Simulation summary

We ran DFT (r2SCAN) on monoclinic Cd2Sn3O8 (cadmium tin oxide) (C2/m) (under 6 GPa) and found that its ε(0) is 9.4.
We ran DFT (r2SCAN) on SrAlSiP3 (P21) and found that its ε(0) is 12.2.
We ran DFT (PBEsol) on tetragonal CsNaO (cesium sodium oxide) (P4/nmm) and found that its ε(0) is 25.3.
We ran DFT (PBEsol) on trigonal BaCu2GeS4 (P3_121) ((0001) in-plane biaxial strain of -0.8%) (remark: doubtful) and found that its ε(0) is 11.6.
When ZnTiF6 (Fm-3m) is calculated with DFT (r2SCAN), the ε(0) is 7.8.
We ran DFT (PBEsol) on monoclinic InSbF6 (C2/m) (+2.25% shear, axes [100] and [010]) and found that its ε(0) is 9.2.
We ran DFT (r2SCAN) on tetragonal AgCuSc2Se4 (silver copper scandium selenide) (I-42m) and found that its ε(0) is 9.9.
We ran DFT (PBEsol) on half-Heusler LiZnAs (under 3 GPa) (remark: doubtful) and found that its ε(0) is 16.4. Experiment gives LiZnAs (zincblende, F-43m) at ambient pressure a static permittivity of 10.
When cubic Cs2NaAlCl6 (cesium sodium aluminum chloride) (Fm-3m) is calculated with r²SCAN+D3(BJ), the ε(0) is 6.3.
When ZnCdGa4O8 (C2/m) is calculated with DFT (PBEsol) (remark: doubtful), the ε(0) is 13.3.
When cubic CuGaC4N4 (P-43m) is calculated with DFT (PBEsol), the ε(0) is 3.4.
We ran r²SCAN+D3(BJ) on rhombohedral BTe (R-3m) and found that its ε(0) is 8.9.
We ran DFT (r2SCAN) on orthorhombic-II HfO2 and found that its ε(0) is 26.3. Experiment gives HfO2 (phase not stated) a static permittivity of 21 (approximate value).
We ran DFT (PBEsol) on α-GaN and found that its ε(0) is 10.5. Measurements on it find a static permittivity of 9 (wurtzite).
When CdP2 (Pna21) (-0.5% uniaxial strain along [010]) is calculated with DFT (r2SCAN), the ε(0) is 10.6.
When alpha-PbO2-type GeO2 ((001) in-plane biaxial strain of -1.5%) is calculated with DFT (PBEsol), the ε(0) is 13.4. Experiment gives unstrained GeO2 (P42/mnm) a static permittivity of 14.5 (single crystal, in the basal plane, infrared reflectance).
When orthorhombic SrCuH3 (strontium copper hydride) (Cmc2_1) (under 2.5 GPa) is calculated with DFT (r2SCAN), the ε(0) is 11.1.
We ran DFT (r2SCAN) on monoclinic CsTaOBr4 (C2) and found that its ε(0) is 6.7.
We ran DFT (r2SCAN) on cubic RbTaF6 (rubidium tantalum fluoride) (Fm-3m) (+2% uniaxial deformation along [001]) and found that its ε(0) is 3.5.
When monoclinic Ca6SeTe5 (C2/m) is calculated with DFT (PBEsol), the ε(0) is 12.7.
We ran DFT (r2SCAN) on Ba4Mg2Sb3As (Cm) (remark: doubtful) and found that its ε(0) is 15.5.
We ran DFT (r2SCAN) on Be2SeTe (I-42d) and found that its ε(0) is 8.0.
We ran DFT (PBEsol) on rhombohedral CsBrF2 (R-3m) and found that its ε(0) is 5.8.
When Mg6ZrO8 (Fm-3m) is calculated with DFT (PBEsol), the ε(0) is 12.5.